| Crystal | Symmetry | System | Theory | Result | expt. |
|---|---|---|---|---|---|
| NaLaO₂ | Pnma, no. 62 | - | r2SCAN | calculated E_gap 4.48 eV | - |
| Cd2CrO4 | Fd-3m | double counting: following, kelvin: 600 | PBEsol+DMFT at 600 K, paramagnetic | DMFT band gap in the paramagnetic phase 1.2 eV; max. long-lived local moment m_z (DMFT, PM phase) 1.9 Bohr magnetons; largest instantaneous local magnetic moment along one axis from DMFT 2.22 Bohr magnetons | - |
| CmTa₄C₅ | C2/m, no. 12 | - | r2SCAN | density 14.28 g/cm3; signed distance to the hull of all other phases (positive above) 33 meV per atom; cohesive energy per atom 7.94 eV per atom; N(E_F) 0.28 per eV per atom | - |
| P₂O₅ | I2₁3, no. 199 | - | PBE | calculated E_gap 5.31 eV | P2O5 (amorphous): optical gap = 8.6 eV (UV absorption edge) |
| LiCaBe₂Si₂ | P-3m1, no. 164 | - | r2SCAN | rigidity modulus 51 GPa; Young modulus 122 GPa | - |
| Li2GeTeO6 | R3 | - | DD-r2SCANH with spin-orbit coupling | calculated E_gap 6.92 eV | band gap = 4.65 eV (powder, diffuse reflectance) |
| AgMoF₈ | P2₁, no. 4 | - | r2SCAN+U | atomic volume 18.0 A^3/atom | - |
| Li₂HfN₂ | P-3m1, no. 164 | - | HSE06 | magnetic moment per atom 0.00 μB per atom | - |